* SnSb2Te4 [R-3m, no. 166], isolated sheet, 1L: vdW-DF2 VBM depth below vacuum 5.1 eV
* HfGeSi4N8 [I-4, no. 82]: PBE electron band mass 0.49 mₑ
* L10 NiFe, (1 1 0) facet, 10.5 Å thick layer: EAM (force field) surface energy per unit area 1.7 J/m2
* NaInF4 [R-3m, no. 166]: PBEsol a-axis lattice constant 3.822 Å, c-axis length 18.21 Å
* NiClI [R3m, no. 160]: optB88-vdW net magnetization 0.7 Bohr magnetons per atom
* MnFe2Al [Immm, no. 71], +0.75% biaxial strain in the (100) plane ({110} of the parent cubic lattice): PBEsol maximum site-projected spin moment 2.105 μ_B
* CaAlGa3O7 [P1, no. 1]: HSE06@PBE calculated electronic band gap 4.5 eV
* B3 BeSe, neutral Li in an interstitial position, 32-atom supercell, Be-rich conditions: MACE-MPA-0 (machine-learned potential) ΔEf 0.2 eV
* PdSn4 [Ccce, no. 68]: revPBE heat of formation -0.2 eV atom⁻¹; vs lab value: formation enthalpy -135 kJ/mol
* CuVOTe [P4/nmm, no. 129], (1 0 0) facet, 3.6 Å thick layer: PBEsol surface energy per unit area 0.4 J/m2
* ordered Sc0.5In0.5N [R-3m, no. 166], Sc-site Hf, 1 in every 7 substituted: PBEsol a-axis lattice constant 3.246 Å, c-axis length 15.70 Å, mean dopant-site bond length (CN = 6) 2.212 Å, change in cell volume per atom 0.534 %
* HgSiN2 [P3m1, no. 156], (11-20) facet, 7.8 Å thick layer: LDA (remark: doubtful: it includes the strain energy of another functional's geometry) surface energy per unit area 0.2 J/m2
* α-cristobalite SiO2 [P4_12_12, no. 92], neutral O vacancy, 24-atom supercell, Si-rich conditions: LAK (remark: doubtful: it includes the strain energy of another functional's geometry) ΔEf 1.0 eV
* Si, (1 1 1) facet, film thickness: 15.7 Å, termination: H: revPBE E_vac − E_CBM 3.8 eV
* ordered Ta0.5Nb0.5SSe [Cm, no. 8], isolated sheet, 1L: rev-vdW-DF2 WF 5.9 eV
* NiSnO2, sheet: PBE average nearest-neighbor distance 1.975 Å, thickness between the outermost atoms 2.600 Å, a-axis lattice constant 5.261 Å, cell length b 5.306 Å, mean bond length at the Sn site for 4-fold coordination 2.281 Å, mean bond length at the Ni site for 4-fold coordination 1.873 Å